Computed values

We ran PBE on a (010)-oriented surface of arsenopyrite FeAsS (5.6-Å-thick slab) (remark: doubtful: it includes the strain energy of another functional's geometry) and found that its surface energy is 1.1 J/m2.

When a neutral H interstitial in Li2MgMn3O8 (R-3m) (28-atom cell) is calculated with r2SCAN (remark: doubtful: the moment doesn't fit the electron count, so bands are partly filled on this k-mesh), the net spin moment of the cell is 18.84 μB and the largest spin moment on one atom is 3.111 μB.

When a (110)-oriented surface of zinc-blende InP (8.4-Å-thick slab) is calculated with PBEsol+D3, the electron affinity is 3.9 eV. In experiments on it, the electron affinity is 4.4 eV ((110) face, derived from the photoelectric threshold).

When the (010) surface of GeSnO4 (Cmmm) (13.3 Å film) is calculated with vdW-DF, the electron affinity is 6.4 eV.

We ran r2SCAN on Mo incorporated on the vanadium sublattice in VZr₃C₄ (Pm3̄m) (substitution level 1/4) and found that its substitution energy is 0.3 eV.

When Pb incorporated on the B sublattice (site 3 of 5) in GaB₅P₃As₃ (P3m1) (substitution level 1/15) is calculated with MACE-MPA-0 (machine-learned potential), the substitution energy is 3.7 eV.

When a (100)-oriented surface of monoclinic NbAlO₄ (11.6-Å-thick slab) is calculated with MACE-MPA-0 (machine-learned potential), the surface energy is 1.4 J/m2.

When a neutral vacant Ta site in TaWS₄ (P6̄m2) (supercell of 24 atoms) is calculated with rev-vdW-DF2, the mean outward shift of the defect site's first shell of neighbours is 0.030 Å and the largest shift of a host atom is 0.073 Å.

When Al incorporated on the Sn sublattice in SnAu (Cmcm) (biaxial ε∥ = -1.5% on (112̄0), doping level 1/16) is calculated with optB88-vdW (remark: doubtful: it includes the strain energy of another functional's geometry), the substitution energy is -0.5 eV.

We ran PBE0 on neutral O in an interstitial position in ordered Na₀.₅Li₁.₅S (Fd3̄m) (supercell of 24 atoms) and found that its calculated widest gap near the Fermi level is 3.197 eV, its calculated gap between filled and empty levels is 0.697 eV, its net spin moment of the cell is 2 μB and its largest spin moment on one atom is 0.362 μB.

When In incorporated on the Ge sublattice in LiNaGeTeO₆ (R3) (substitution level 1/4) is calculated with PBEsol, the substitution energy is 2.9 eV.

When a thin (100)-oriented layer of InPd₂Sb (thickness ≈ 8 Å, indices referred to the ordered cell, Sn substituted for the outermost In) is calculated with r2SCAN, the density of states within about 0.2 eV of the Fermi level is 0.396 states/eV per atom.

We ran PBE on GeSc₂Te₄ (I4̄m2) and found that its calculated band gap is 0.2 eV.

We ran PW91 on the (11-20) surface of BeZn2S2Se (P3m1) (7.5 Å film) (remark: doubtful: it includes the strain energy of another functional's geometry) and found that its surface energy is 0.3 J/m2.

When ordered Sn₀.₅Si₀.₅O₂ (C2) is calculated with mBJ, the calculated band gap is 4.7 eV.

We ran LDA on a (112̄0)-oriented surface of CoIr (R3̄m) (7.8-Å-thick slab) and found that its mean distance to the nearest neighbour is 2.465 Å, its distance between the film's outermost nuclei is 6.394 Å and its shortest distance between two atoms is 2.420 Å.

We ran PBE on a neutral W vacancy (next to 2 Ge and 4 Si) in W2SiGe (Pmm2) (32-atom cell) and found that its mean outward shift of the defect site's first shell of neighbours is -0.113 Å and its largest shift of a host atom is 0.156 Å.

We ran RPBE on a (112̄0)-oriented surface of CdPbSTe (R3m) (6.4-Å-thick slab) and found that its electron affinity is 3.1 eV.

We ran BLYP on Nb incorporated on the W sublattice in WSnNa₂O₆ (R3̄) (substitution level 1/4) (remark: doubtful: it includes the strain energy of another functional's geometry) and found that its substitution energy is 0.2 eV.

When Bi₃TlK₂S₆ (C2/m) is calculated with PBEsol (remark: doubtful: it relaxed to a cell whose proportions differ from the given one's by over 8%), the longitudinal speed of sound in a polycrystal is 3.638 km/s, the transverse speed of sound in a polycrystal is 2.057 km/s and the elastic Debye temperature is 228.7 K.

We ran PET-OMat-S (machine-learned potential) on a (112̄0)-oriented surface of BeZrSi (P6₃/mmc) (9.3-Å-thick slab) and found that its surface energy is 2.2 J/m2.

When MoTiN₂ (P3̄m1) is calculated with AM05, the density of states within about 0.2 eV of the Fermi level is 0.266 states/eV per atom and the mean Fermi velocity is 3.726 10⁵ m/s.

We ran PBEsol on GaBe₃ (P6̄m2) and found that its lattice constant a is 2.464 Å, its lattice constant c is 8.339 Å, its density is 3.663 g/cm³, its mean distance to the nearest neighbour is 2.296 Å and its mean distance from Ga to its 12 nearest neighbours is 2.644 Å.

When AgS (C2/c) is calculated with PET-MAD-S 1.6 (machine-learned potential), the volume is 21 Å³/atom.